First-principles data

formula  space group  case  theory  remark  result  expt.
AuF5Mg  #2  -  DFT-HSE06  -  theoretical smallest direct band-gap energy Eg,dir 4.52 eV; bandgap calculated with spin–orbit coupling (SOC) 4.46 eV  -
Mo3Al2Si4  C222  -  DFT-r2SCAN  -  K0 198 GPa  -
Bi2Sn2Te5  #164  -  Boltzmann equation in r²SCAN+rVV10  -  off-diagonal fraction κOD/κL at 300 K (BTE, r2SCAN) 20.00 %; average phonon broadening relative to mode frequency at 300 K from the BTE with the r2SCAN functional 3.20 %; direction-averaged lattice thermal conductivity κL for 20 nm grains at 300 K from dispersion-corrected r2SCAN 0.720 W/mK  -
CuNbO3  C2/m  -  DFT-r2SCAN  -  r2SCAN high-frequency relative permittivity 5.78  -
rock-salt indium(III) nitride  -  -  DFT-r2SCAN  -  crystal density 8.48 g/cm3; formation energy ΔEcp relative to the most competing phases 169 meV per atom; cohesive energy (E_coh) 3.52 eV atom⁻¹  InN (P63mc): cohesive energy = 3.86 eV per atom (heats of formation); InN (hexagonal, P63mc): density = 6.88 g/cm³ (298 K)
In2La5Rh  #140  -  r²SCAN+rVV10  -  crystal density 6.97 g/cm3; formation energy ΔEcp relative to the most competing phases 52 meV per atom; cohesive energy (E_coh) 4.57 eV atom⁻¹; N(EF) 0.89 per eV per atom  -
Fe4CoSiB2  I4/mcm  -  DFT-r2SCAN  -  maximum local magnetic moment 2.27 Bohr magnetons; Js 1.52 T; magnitude of the spin polarization at the Fermi level 54 %; magnetic energy difference ΔE = E_other − EFM (lowest-energy other order) 17 meV per magnetic atom  Fe4CoSiB2 (alloy, tetragonal Cr5B3 type, I4/mcm): saturation moment per atom = 0.905 μB (5 K, SQUID magnetometry)
Nb2O11SrV2  #8  -  r²SCAN+U  -  magnetic moment 0.00 Bohr magnetons per atom  -
C11b CuHf2  -  -  DFT-r2SCAN  -  K0 126 GPa  -
ordered Ga0.5Al0.5N  #156  bands: hse06, direction: fastest, kelvin: 300, field: 300, length: 50, alpha: 0.52  ensemble Monte Carlo (on r²SCAN's valleys corrected by HSE06, with an input set by hand)  with an input chosen by hand  average electron velocity over the first 50 nm at 300 kV/cm 2.74 10⁷ cm/s; electron drift mobility in the field direction from Monte Carlo simulation 1500 cm²/Vs  -
CInNbV  #164  wavelength: 633, thickness: 10  PBEsol, for the best-conducting or the mean polarisation  above a zero of ε1 at 0.80 eV that is too damped to count  lowest plasmon energy (best-conducting or mean polarization) 16.89 eV  -
GaHfZn  #187  -  DFT-r2SCAN  -  crystal density 10.48 g/cm3; formation energy ΔEcp relative to the most competing phases 22 meV per atom; cohesive energy (E_coh) 3.99 eV atom⁻¹; N(EF) 0.33 per eV per atom  -